Calculated properties

formula; symmetry; system; functional; result; experiment
ZrCl3; P63/mcm; -2.4% biaxial strain in the (10-10) plane; PBE+D3(BJ); volume 25 Å³/atom; unstrained ZrCl3 (C2/m): volume 40.84 Å³/atom (diffraction)
NbSiC2; R3m; -; DFT (PBEsol); "density of states within about 0.2 eV of the Fermi level 0.455 states/eV per atom; mean Fermi velocity 3.434 10⁵ m/s"; -